Calculated properties

Formula & Symmetry & System & experiment & Method & Remark & Volume [Å^3/atom] \\
\hline
Zr2Au4Cd3 & C2/m & - & - & PBEsol & doubtful: it relaxed to a cell whose proportions differ from the given one's by over 8% & 19 \\
orthorhombic MnFe$_3$PdPt$_5$ & Pmm2, orthorhombic & - & - & r2SCAN & not the ground state & 14 \\
cubic perovskite lanthanum scandium oxide & - & - & LaScO3 (Pnma): volume = 13.31 Å³/atom (diffraction) & r2SCAN & - & 13 \\
triclinic CsB$_3$S$_5$ & P1, triclinic & uniaxially strained by -3% along [100] & - & PBEsol & - & 23 \\
rhombohedral ordered AuAl$_{0.5}$Ga$_{0.5}$O$_2$ & R-3m, rhombohedral & - & - & r2SCAN & - & 12 \\
Sb4TeSe3Cl4 & P3m1 & - & - & HSE06+D3 & - & 30 \\
SnCd4Se4Te & R3m & +0.8% biaxial strain in the (0001) plane & - & PET-MAD-S 1.6 (machine-learned potential) & - & 25 \\
tetragonal Rb$_2$NaNbO$_4$ & I-42m, tetragonal & - & - & HSE06 & - & 21 \\
NbWCd$_2$N$_4$ & P-6m2 & - & - & r2SCAN & - & 12 \\
Fe6Pt5Ni & Immm & +2% biaxial strain in the (100) plane & - & PBEsol & - & 13 \\
C7H7IO4 & P-1 & - & - & SevenNet-0+D3(BJ) (machine-learned potential) & doubtful: it relaxed to a cell whose proportions differ from the given one's by over 8% & 12 \\
orthorhombic MoCo & Pmma, orthorhombic & - & - & PET-OMat-S (machine-learned potential) & - & 13 \\
orthorhombic ordered Mn$_2$Ga$_{0.5}$Al$_{0.5}$ & Cmmm, orthorhombic & - & - & PBEsol & - & 11 \\
monoclinic CdSnAsSb & Cc, monoclinic & uniaxially strained by +2% along [001] & - & r2SCAN & - & 32 \\
cubic TaRuCoGa & F-43m, cubic & (111)-plane biaxial strain: -1% & - & PBEsol & - & 14 \\
CaSnC2O6 & R-3 & - & - & r2SCAN & - & 13 \\
monoclinic ordered RbNaLiSb$_{0.5}$P$_{0.5}$ & Pm, monoclinic & - & - & PBEsol & - & 31 \\
monoclinic C$_7$H$_3$F$_2$N & P2$_1$/m, monoclinic & under 4 GPa pressure & C7H3F2N (P21/m) at ambient pressure: volume = 11.80 Å³/atom (172 K, diffraction) & r2SCAN+D3(BJ) & - & 9 \\
tetragonal Ba$_2$PbGeO$_6$ & P4/mmm, tetragonal & - & - & PBEsol & - & 14 \\
rhombohedral ZnInSbTe & R3m, rhombohedral & - & - & PET-OMAD-S (machine-learned potential) & - & 31 \\
trigonal NaLi$_2$AcP$_2$ & P-3m1, trigonal & - & - & PET-OMat-S (machine-learned potential) & - & 20 \\
orthorhombic C$_5$H$_5$Br$_2$N & Pca2$_1$, orthorhombic & under 4.5 GPa pressure & C5H5Br2N (Pca21) at ambient pressure: volume = 13.59 Å³/atom (293 K, diffraction) & r2SCAN+rVV10 & - & 11 \\
M-niobia & I4/mmm, tetragonal & uniaxially strained by +2% along [110] & unstrained Nb2O5 (I4/mmm): volume = 14.29 Å³/atom (diffraction) & r2SCAN & - & 14 \\
tetragonal CoAu$_7$ & I4/mmm, tetragonal & - & - & PBEsol & not the ground state & 16 \\